First-principles data

Li-P co-doped wurtzite AlN with 4.17% Li and 4.17% P on the cation sites, unstressed, disorder represented by a single Al44Li2P2N48 quasirandom cell; hybrid DFT (HSE06) (remark: not checked against measurements); lattice parameter a: 3.099 angstrom; c: 4.960 angstrom
polar orthorhombic (Pca21) Hf0.5Zr0.5O2 with Gd on 6.25% of the cation sites, Sc on 6.25% of the cation sites and compensating vacancies on 3.12% of the O sites, stress-free, one quasi-random Hf14Zr14Gd2Sc2O62 cell; DFT-PBEsol (remark: not checked against measurements; the polar phase is strongly distorted); lattice parameter a: 5.207 angstrom; b-axis length: 5.068 angstrom; c: 5.103 angstrom
wurtzite-type AlN with antimony substituted on 16.7% of the cation sites, unstressed, disorder represented by a single Al40Sb8N48 quasirandom cell; r2SCAN+rVV10 (remark: not checked against measurements); lattice parameter a: 3.186 angstrom; c: 5.131 angstrom
polar orthorhombic (Pca21) Hf0.5Zr0.5O2 with Ti on 6.25% of the cation sites, (111) film at -3% biaxial strain, one quasi-random Hf15Zr15Ti2O64 cell; DFT (r2SCAN) (remark: not checked against measurements); lattice parameter a: 5.186 angstrom; b-axis length: 4.981 angstrom; c: 5.016 angstrom
(Ca, Si) co-doped layered hexagonal AlN with 16.7% Ca and 16.7% Si on the cation sites, layers held flat, unstressed, disorder represented by a single Al32Ca8Si8N48 quasirandom cell; DFT (r2SCAN) (remark: not checked against measurements); lattice parameter a: 3.371 angstrom; c: 4.298 angstrom
rutile TiO2 with 2 Y for Ti and 1 Mo for Ti in 8 formula units, lowest arrangement found, stress-free, space group Imm2, the ideal rutile cell's axes a ≤ b; r2SCAN+rVV10 (remark: not checked against measurements); lattice parameter a: 4.753 angstrom; cell length b: 4.753 angstrom; lattice constant c: 3.175 angstrom; V/f.u.: 35.74 Å³; maximum absolute deviation of the lattice angles α, β, γ from 90°: 4.9 deg
tetragonal indium monobismuthide [P4/nmm, no. 129]; DFT (r2SCAN) (remark: without dispersion, so weakly bound layers or chains may lie too far apart); lattice parameter a: 4.858 angstrom; lattice constant c: 5.361 angstrom [experiment: a = 5.015, c = 4.771 Å (B10)]
BaSnO3 in its perovskite form, space group I4/mcm, zero stress, pseudocubic axes with a ≤ b ≤ c; DFT-PBEsol (remark: its symmetry isn't settled); lattice parameter a: 4.119 angstrom; cell length b: 4.119 angstrom; lattice constant c: 4.130 angstrom; V/f.u.: 70.06 Å³
CaF2-type cobalt disilicide; DFT (r2SCAN); lattice parameter a: 5.316 angstrom [experiment: a = 5.36 Å (fluorite, 298 K)]
Ca3Ti2O7 in the Ruddlesden-Popper structure, (001) film at +2% biaxial strain, space group Cmc21, the ideal Ruddlesden-Popper cell's axes a ≤ b; DFT-PBEsol (remark: not checked against measurements); lattice parameter a: 3.903 angstrom; cell length b: 3.903 angstrom; lattice constant c: 18.915 angstrom; V/f.u.: 144.09 Å³; average cation–anion–cation bond angle between linked octahedra: 155.8 deg
boron-doped zinc blende Al0.67Sc0.33N, 8.33 at.% on the cation sublattice, unstressed, disorder represented by a single Al28Sc16B4N48 quasirandom cell; DFT (LDA) (remark: not checked against measurements); lattice parameter a: 4.454 angstrom
wurtzite Al0.67Sc0.33N with B on 8.33% of the cation sites, (0001) film at 0% biaxial strain, one quasi-random Al28Sc16B4N48 cell; r2SCAN+rVV10 (remark: not checked against measurements); lattice parameter a: 3.245 angstrom; c: 4.920 angstrom
polar o-HfO2 with 3.12% of the cations replaced by Sr and 1.56% of the O sites left vacant as compensation, (111) thin film under 0% biaxial strain, one quasirandom Hf31SrO63 supercell; DFT (LDA) (remark: not checked against measurements); lattice parameter a: 5.193 angstrom; b-axis length: 4.983 angstrom; c: 5.019 angstrom
anatase-type TiO2 with Ti-site co-doping by 2 Sc and 1 Mo per 8 formula units, lowest-energy configuration found, zero stress, space group Cm, ideal anatase axes with a ≤ b; DFT (LDA) (remark: not checked against measurements); lattice parameter a: 3.781 angstrom; cell length b: 3.789 angstrom; lattice constant c: 9.730 angstrom; V/f.u.: 34.85 Å³; maximum absolute deviation of the lattice angles α, β, γ from 90°: 0.2 deg
titanium-doped HfO2 in the polar Pca2_1 phase, Ti on 6.25% of cation sites, (111) thin film under +2% biaxial strain, one quasirandom Hf30Ti2O64 supercell; r2SCAN+rVV10 (remark: not checked against measurements); lattice parameter a: 5.285 angstrom; b-axis length: 5.036 angstrom; c: 5.058 angstrom
wurtzite AlN with Zn on 8.33% of the cation sites and Zr on 8.33% of the cation sites, (0001) film at +1% biaxial strain, one quasi-random Al40Zn4Zr4N48 cell; r2SCAN+rVV10 (remark: not checked against measurements); lattice parameter a: 3.196 angstrom; c: 4.975 angstrom
polar o-ZrO2 with 12.5% of the cations replaced by Nd and 3.12% of the O sites left vacant as compensation, unstressed, disorder represented by a single Zr28Nd4O62 quasirandom cell; DFT-PBEsol (remark: not checked against measurements; the polar phase is strongly distorted); lattice parameter a: 5.239 angstrom; b-axis length: 5.120 angstrom; c: 5.161 angstrom
Ga-doped rutile TiO2 with 2 Ga replacing Ti and 1 O vacancy per 8 formula units, most stable configuration found, (101)-oriented film pseudomorphic on SnO2, P1 symmetry, axes of the ideal rutile cell; r2SCAN+rVV10 (remark: not checked against measurements; for one orientation of the dopants); lattice parameter a: 4.711 angstrom; cell length b: 4.748 angstrom; lattice constant c: 2.955 angstrom; V/f.u.: 32.96 Å³; maximum absolute deviation of the lattice angles α, β, γ from 90°: 3.6 deg
tin-alloyed rutile TiO2 containing 1 Sn in place of Ti per 8 formula units, (110) thin film, -2% in-plane biaxial strain, C2/m structure, parent rutile axes a ≤ b; DFT (LDA) (remark: not checked against measurements); lattice parameter a: 4.559 angstrom; cell length b: 4.559 angstrom; lattice constant c: 2.894 angstrom; V/f.u.: 30.06 Å³; maximum absolute deviation of the lattice angles α, β, γ from 90°: 1.8 deg
polar o-Hf0.5Zr0.5O2 with 3.12% of the cations replaced by Ca and 1.56% of the O sites left vacant as compensation, (111) thin film under 0% biaxial strain, one quasirandom Zr16Hf15CaO63 supercell; r2SCAN+rVV10 (remark: not checked against measurements); lattice parameter a: 5.251 angstrom; b-axis length: 5.049 angstrom; c: 5.083 angstrom
(Ca, V) co-doped layered hexagonal AlN with 8.33% Ca and 4.17% V on the cation sites, layers held flat, unstressed, disorder represented by a single Al42Ca4V2N48 quasirandom cell; DFT (LDA) (remark: not checked against measurements); lattice parameter a: 3.328 angstrom; c: 4.180 angstrom
polar o-Hf0.5Zr0.5O2 with 6.25% of the cations replaced by Ca and 3.12% of the O sites left vacant as compensation, (001) thin film under +2% biaxial strain, one quasirandom Hf15Zr15Ca2O62 supercell; DFT (LDA) (remark: not checked against measurements); lattice parameter a: 5.305 angstrom; b-axis length: 5.102 angstrom; c: 4.987 angstrom
Gd-doped rutile TiO2 with 2 Gd replacing Ti and 1 O vacancy per 12 formula units, lowest-energy arrangement identified, zero stress, space group P1, ideal rutile cell setting with a ≤ b; r2SCAN+rVV10 (remark: not checked against measurements; the rutile cell is partly reconstructed; the rutile cell can't hold a distortion that may lower it); lattice parameter a: 4.659 angstrom; cell length b: 4.678 angstrom; lattice constant c: 3.100 angstrom; V/f.u.: 33.66 Å³; maximum absolute deviation of the lattice angles α, β, γ from 90°: 4.6 deg
fluorite-type platinum dialuminide [Fm-3m, no. 225]; DFT-PBEsol; lattice parameter a: 5.896 angstrom [experiment: a = 5.91 Å (fluorite, 298 K)]
perovskite CaTiO3 with 1 N_O and 1 F_O substitutions in 8 formula units, minimum-energy configuration among those sampled, fully optimized, P1 symmetry, a ≤ b ≤ c in pseudocubic notation; DFT (LDA) (remark: not checked against measurements); lattice parameter a: 3.754 angstrom; cell length b: 3.768 angstrom; lattice constant c: 3.804 angstrom; V/f.u.: 53.80 Å³; average cation–anion–cation bond angle between linked octahedra: 152.6 deg; maximum absolute deviation of the lattice angles α, β, γ from 90°: 1.3 deg
perovskite SrHfO3 with 2 La for Sr and 1 Sr vacancy in 8 formula units, lowest arrangement found, stress-free, space group Pm, pseudocubic axes a ≤ b ≤ c; DFT (LDA) (remark: not checked against measurements); lattice parameter a: 4.019 angstrom; cell length b: 4.020 angstrom; lattice constant c: 4.049 angstrom; V/f.u.: 65.42 Å³; average cation–anion–cation bond angle between linked octahedra: 155.4 deg; maximum absolute deviation of the lattice angles α, β, γ from 90°: 0.5 deg
polar o-ZrO2 with 9.38% of the cations replaced by Ni and 4.69% of the O sites left vacant as compensation, unstressed, disorder represented by a single Zr29Ni3O61 quasirandom cell; r2SCAN+rVV10 (remark: not checked against measurements); lattice parameter a: 5.211 angstrom; b-axis length: 5.073 angstrom; c: 5.082 angstrom
B2 nickel monoaluminide [Pm-3m, no. 221]; DFT (r2SCAN); lattice parameter a: 2.864 angstrom [experiment: a = 2.887 Å (298 K)]
GaN with 12.5% cation-site Ge doping compensated by 4.17% cation-site vacancies in the layered-hexagonal (h-BN-type) phase, layers held planar, unstressed, disorder represented by a single Ga40Ge6N48 quasirandom cell; DFT-PBEsol (remark: not checked against measurements); lattice parameter a: 3.296 angstrom; c: 4.709 angstrom
rutile-type TiO2 with 1 B on the Ti sublattice and 1 F on the O sublattice per 8-formula-unit cell, lowest-energy arrangement identified, zero stress, space group P1, ideal rutile cell setting with a ≤ b; DFT (LDA) (remark: not checked against measurements); lattice parameter a: 4.537 angstrom; cell length b: 4.625 angstrom; lattice constant c: 2.886 angstrom; V/f.u.: 30.28 Å³; maximum absolute deviation of the lattice angles α, β, γ from 90°: 0.5 deg
tetragonal SrPd2P2 [I4/mmm, no. 139]; DFT (r2SCAN); lattice parameter a: 4.248 angstrom; lattice constant c: 9.774 angstrom [experiment: a = 4.234 Å (powder X-ray diffraction)]
polar orthorhombic (Pca21) Hf0.5Zr0.5O2 with Al on 6.25% of the cation sites, Sc on 6.25% of the cation sites and compensating vacancies on 3.12% of the O sites, stress-free, one quasi-random Hf14Zr14Al2Sc2O62 cell; hybrid DFT (HSE06) (remark: not checked against measurements; a more distorted form of the stress-free polar phase is lower); lattice parameter a: 5.220 angstrom; b-axis length: 5.042 angstrom; c: 5.051 angstrom